First-principles data

When Li3Mg2TaO6 (C2/m) is calculated with r2SCAN meta-GGA, the volume per atom is 9 Å3/atom.
We ran r2SCAN+U+rVV10 on CuS4O13 (P2_1/c, monoclinic) and found that its volume per atom is 13 Å3/atom.
We ran r2SCAN meta-GGA on SrZrTeO6 (P312, trigonal) and found that its volume per atom is 15 Å3/atom.
We ran HSE06 hybrid DFT on LiTaO3 (Pnma, orthorhombic) and found that its volume per atom is 10 Å3/atom. In the lab, LiTaO3 (R3c) shows a volume of 10.57 Å³/atom (293 K, diffraction).
When Ge2P2Se6 (R-3) is calculated with HSE06+D3, the volume per atom is 24 Å3/atom.
When KLa4In2N3 (P2_1/m, monoclinic) is calculated with r2SCAN meta-GGA, the volume per atom is 25 Å3/atom.
We ran HSE06 hybrid DFT on BiP9 (P2_1/c, monoclinic) and found that its volume per atom is 26 Å3/atom.
When PdMoO4 (C2/c) is calculated with r2SCAN+U, the volume per atom is 16 Å3/atom.
We ran r2SCAN meta-GGA on Ru3B (P6_3/mcm, hexagonal) (nonmagnetic calculation) and found that its volume per atom is 12 Å3/atom.
When Co16Al15B (Cmmm, orthorhombic) is calculated with r2SCAN meta-GGA, the volume per atom is 11 Å3/atom.
When RbSc4B6O2 (R-3m, rhombohedral) is calculated with r2SCAN+rVV10, the volume per atom is 11 Å3/atom.
We ran r2SCAN meta-GGA on SrCuGe (P6_3/mmc, hexagonal) and found that its volume per atom is 23 Å3/atom.
We ran HSE06+D3 on LuBiO4 (I4_1/amd, tetragonal) and found that its volume per atom is 15 Å3/atom.
When Zr2Ge3 (Pmmn) is calculated with r2SCAN meta-GGA, the volume per atom is 19 Å3/atom.
When Bi2Sb2Te3 (R-3m, rhombohedral) is calculated with r2SCAN+rVV10, the volume per atom is 33 Å3/atom.
We ran r2SCAN+U on Ni5Rh2O8 (Immm, orthorhombic) and found that its volume per atom is 10 Å3/atom.
When Pt4CuBe2 (I4/mmm) is calculated with r2SCAN meta-GGA, the volume per atom is 13 Å3/atom.
When ScHf8TiN12 (Cm) is calculated with r2SCAN meta-GGA, the volume per atom is 12 Å3/atom.
We ran r2SCAN meta-GGA on Y2AlSiO5N (C2, monoclinic) and found that its volume per atom is 13 Å3/atom.
When MoAg55Al8 (P4/mmm, tetragonal) is calculated with revTPSS, the volume per atom is 16 Å3/atom.
We ran r2SCAN+rVV10 on RhIn31Sb32 (Cm) and found that its volume per atom is 34 Å3/atom.
We ran r2SCAN meta-GGA on Cu3Ga2IrO6 (C2/m) and found that its volume per atom is 11 Å3/atom.
When SrEr2Te4 (P2/m, monoclinic) is calculated with r2SCAN+rVV10, the volume per atom is 36 Å3/atom.
When Sr16PbSn7O32 (P2/m, monoclinic) is calculated with r2SCANh, the volume per atom is 15 Å3/atom.
We ran r2SCAN meta-GGA on CaB2C2 (I4/mcm, tetragonal) and found that its volume per atom is 11 Å3/atom.
When In2Ti8N7 (P-6m2, hexagonal) is calculated with DFT-LDA, the volume per atom is 11 Å3/atom.
When Ge5SiAs4 (C2/m, monoclinic) is calculated with r2SCAN meta-GGA, the volume per atom is 30 Å3/atom.
We ran r2SCAN meta-GGA on LiMgB13C (Ima2) and found that its volume per atom is 7 Å3/atom.
When Fe3AlSi2 (P6/mmm) is calculated with r2SCAN meta-GGA, the volume per atom is 13 Å3/atom.
We ran HSEsol on InAlN2 (Pna2_1, orthorhombic) and found that its volume per atom is 12 Å3/atom.
When LaBr2 (P-3m1, trigonal) is calculated with r2SCAN+rVV10, the volume per atom is 33 Å3/atom. In the lab, LaBr2 (P63/mmc) shows a volume of 33.71 Å³/atom (diffraction).
When BaPdSe (Cmcm, orthorhombic) is calculated with r2SCAN meta-GGA, the volume per atom is 28 Å3/atom.